Computed values

orthorhombic-I hafnium dioxide was studied in r2SCAN meta-GGA, where its lattice parameter a equals 5.040 Å, its lattice parameter b equals 9.969 Å, its length of lattice vector c equals 5.206 Å, its crystallographic density D_x equals 10.69 g/cm^3, its average nearest-neighbor distance ⟨d_NN⟩ equals 2.069 Å and its minimum first-shell coordination distance d_min of Hf equals 2.035 Å. When it is measured, a = 5.06, b = 10.017, c = 5.228 Å (diffraction, on the paper's own axes). When HfO2 (tetragonal, P42/nmc) is measured, the density is 10010 kg/m³.
Within r2SCAN meta-GGA, Pb6CdS7 [I4/mmm] (-0.5% biaxial strain in the (001) plane) is found to have a lattice parameter a of 4.180 Å, a length of lattice vector c of 41.34 Å, a crystallographic density D_x of 7.264 g/cm^3, an average nearest-neighbor distance ⟨d_NN⟩ of 2.789 Å, a minimum first-shell coordination distance d_min of Cd of 2.620 Å and a longest Cd–X distance (X = first-shell neighbor) of 2.956 Å.
Ga₂In [I4/mmm] (+1% biaxial strain in the (001) plane) was studied in r2SCAN meta-GGA, where its lattice parameter a equals 3.416 Å.
Cr3B4 [Immm] (at 8 GPa) was studied in r2SCAN meta-GGA, where its lattice parameter a equals 2.874 Å, its lattice parameter b equals 2.906 Å, its length of lattice vector c equals 12.89 Å, its crystallographic density D_x equals 6.147 g/cm^3, its average nearest-neighbor distance ⟨d_NN⟩ equals 1.905 Å and its minimum first-shell coordination distance d_min of B equals 1.711 Å. In experiments on Cr3B4 (Immm), a = 2.949, b = 2.992 Å (powder, X-ray diffraction, on the paper's own axes). In experiments on Cr3B4 (orthorhombic, Immm) at ambient pressure, the density is 5.76 g/cm³.
Within r2SCAN meta-GGA, Al₉Cu₄Ni₂ [P3̄m1] is found to have a lattice parameter a of 4.085 Å, a length of lattice vector c of 14.68 Å, a crystallographic density D_x of 4.808 g/cm^3, an average nearest-neighbor distance ⟨d_NN⟩ of 2.421 Å, a minimum first-shell coordination distance d_min of Ni of 2.388 Å and a longest Ni–X distance (X = first-shell neighbor) of 2.754 Å.
CdZn₂Mg₃S₃Se₃ [Cm] was studied in HSE06 hybrid DFT, where its lattice parameter a equals 15.07 Å, its lattice parameter b equals 4.062 Å, its length of lattice vector c equals 9.671 Å, its crystallographic density D_x equals 3.772 g/cm^3, its average nearest-neighbor distance ⟨d_NN⟩ equals 2.441 Å and its β (conventional cell) equals 105.1 deg.
Within r2SCAN meta-GGA, MnBaCO₃F₂ [P6₃/m] (no spin) is found to have a lattice parameter a of 4.796 Å, a crystallographic density D_x of 4.891 g/cm^3 and an average nearest-neighbor distance ⟨d_NN⟩ of 1.740 Å. In experiments on MnBaCO3F2 (P63/m), a = 4.912, c = 9.919 Å (diffraction).
SnCu₃ [P6₃/mmc] (-2.4% biaxial strain in the (11-20) plane) was studied in r2SCAN meta-GGA, where its lattice parameter a equals 5.487 Å, its length of lattice vector c equals 4.141 Å, its crystallographic density D_x equals 9.271 g/cm^3, its average nearest-neighbor distance ⟨d_NN⟩ equals 2.579 Å, its minimum first-shell coordination distance d_min of Cu equals 2.547 Å and its longest Cu–X distance (X = first-shell neighbor) equals 3.127 Å. In experiments on unstrained SnCu3 (orthorhombic Cu3Ti type, Pmmn), the density is 8.9 g/cm³.
Within HSE06+D3, C₁₀H₄F₂O₂S [Pnma] is found to have a lattice parameter a of 19.93 Å, a lattice parameter b of 11.51 Å, a length of lattice vector c of 3.791 Å, a crystallographic density D_x of 1.727 g/cm^3, an average nearest-neighbor distance ⟨d_NN⟩ of 1.258 Å and a minimum first-shell coordination distance d_min of F of 1.349 Å. As measured, C10H4F2O2S (Pnma) has a = 19.837 Å (single crystal, 120 K, single-crystal X-ray diffraction, on the paper's own axes).
Within r2SCAN meta-GGA, CuAlF6 [R-3] is found to have a lattice parameter a of 4.786 Å, a length of lattice vector c of 12.80 Å, a crystallographic density D_x of 4.012 g/cm^3 and an average nearest-neighbor distance ⟨d_NN⟩ of 1.818 Å.
cubic perovskite BaNbO3 [Pm-3m] (at 12 GPa) was studied in r2SCAN meta-GGA, where its lattice parameter a equals 4.022 Å, its crystallographic density D_x equals 7.101 g/cm^3, its average nearest-neighbor distance ⟨d_NN⟩ equals 2.178 Å, its minimum first-shell coordination distance d_min of Ba equals 2.844 Å, its longest Ba–X distance (X = first-shell neighbor) equals 2.844 Å and its relative volume change equals -5.567 %. When BaNbO3 (perovskite, Pm-3m) at ambient pressure is measured, a = 4.085 Å (first of two samples, powder diffraction).
Within rVV10, C₁₈H₁₀F₃NO₆S₄ [P1̄] (at 2 GPa) is found to have a lattice parameter a of 7.715 Å, a lattice parameter b of 7.671 Å, a length of lattice vector c of 16.14 Å, a crystallographic density D_x of 1.990 g/cm^3, an average nearest-neighbor distance ⟨d_NN⟩ of 1.279 Å and a minimum first-shell coordination distance d_min of F of 1.362 Å. In experiments on C18H10F3NO6S4 (P-1), a = 7.893, b = 8.096, c = 16.569 Å (single crystal, 300 K, single-crystal X-ray diffraction, on the paper's own axes).
Pt₄Ru₅ [I4/mmm] (+3% uniaxial strain along [110]) was studied in r2SCAN meta-GGA, where its lattice parameter a equals 8.271 Å, its length of lattice vector c equals 3.805 Å, its crystallographic density D_x equals 16.42 g/cm^3, its average nearest-neighbor distance ⟨d_NN⟩ equals 2.658 Å, its minimum first-shell coordination distance d_min of Pt equals 2.664 Å and its longest Pt–X distance (X = first-shell neighbor) equals 2.906 Å.
SiC (silicon carbide) [P3m1] was studied in r2SCAN meta-GGA, where its lattice parameter a equals 2.793 Å, its length of lattice vector c equals 9.189 Å, its crystallographic density D_x equals 3.218 g/cm^3 and its average nearest-neighbor distance ⟨d_NN⟩ equals 1.790 Å. As measured, SiC (4H, P63mc) has a density of 3.208 g/cm³ (288 K).
Within r2SCAN meta-GGA, ordered Sn₀.₆Si₀.₁Ge₀.₃ [Imm2] is found to have a lattice parameter a of 4.358 Å, a lattice parameter b of 4.383 Å, a length of lattice vector c of 31.14 Å, a crystallographic density D_x of 5.351 g/cm^3, an average nearest-neighbor distance ⟨d_NN⟩ of 2.636 Å and a minimum first-shell coordination distance d_min of Si of 2.526 Å.
Within r²SCAN+rVV10, TaPtS3Se [P3m1] is found to have a lattice parameter a of 3.489 Å, a length of lattice vector c of 11.45 Å, a crystallographic density D_x of 7.581 g/cm^3 and an average nearest-neighbor distance ⟨d_NN⟩ of 2.449 Å.